crystal	space group	system	theory	remark	result	experimental value
Li2H6SeSO10	P1	-0.8% biaxial strain in the (010) plane	GGA-PBEsol	-	calculated band gap 4.1 eV	-
diamond-cubic Ge	-	-	GGA-PBEsol	doubtful	crystallographic density D$_{x}$ 5.247 g/cm^3	density 5.33 g/cm³ (300 K)
PdFe	Pm-3m	-	r2SCAN+rVV10	not the ground state	net spin moment 1.8 μB/atom	Fe0.5Pd0.5 (alloy, Fm-3m): saturation moment per atom 1.604 μB
HfCdRb$_{2}$S$_{4}$	P-6m2	-	PET-OMat-S (machine-learned potential)	-	volume 32 Å^3/atom	-
Sb$_{2}$FeGaO$_{6}$	R3	-1% equibiaxial strain in (0001)	GGA-PBEsol	-	net spin moment 0.5 μB/atom	-
Al$_{5}$BN$_{6}$	P3m1	-	GGA-PBE	-	hole effective mass m$_{h}$* harmonically averaged over directions 0.826 mₑ	-
ordered Hf$_{0.375}$Ti$_{0.625}$Si	Pm	+1% equibiaxial strain in (001)	PET-MAD-S 1.6 (machine-learned potential)	-	total energy per atom referenced to zero strain 2.890 meV per atom; mean in-plane stress (negative in compression) 2.920 GPa	-
VSrRbO$_{4}$	P2$_{1}$2$_{1}$2$_{1}$	-	PBE+U	-	lattice parameter along the a axis 5.991 Å; b lattice parameter 7.709 Å; lattice parameter c 10.18 Å	-
RuBr3	P63/mcm	+1.2% biaxial strain in the (0001) plane	r2SCAN+D3(BJ)	-	lattice parameter along the a axis 6.532 Å; lattice parameter c 5.798 Å; crystallographic density D$_{x}$ 5.282 g/cm^3; mean distance to the closest neighbouring atom 2.498 Å; smallest first-neighbour distance of ruthenium 2.498 Å; d$_{max}$ from Ru to its first coordination shell 2.498 Å	unstrained RuBr3 (P63/mcm): a = 6.487, c = 5.859 Å (293 K, diffraction); unstrained RuBr3 (hexagonal, P63/mcm): density 5.3 g/cm³
Ni$_{5}$Ir$_{6}$Mn	P4/mmm	-	GGA-PBE	-	volume 13 Å^3/atom	-
Ti$_{2}$PbSrO$_{6}$	Fm-3m	-	HSE	doubtful: the k-points may have missed a band edge, or a crossing of bands	calculated minimum direct energy gap 3.413 eV	-
Ni5CuAl6	Cmmm	-	MACE-MPA-0 (machine-learned potential)	-	formation energy -0.6 eV/atom	-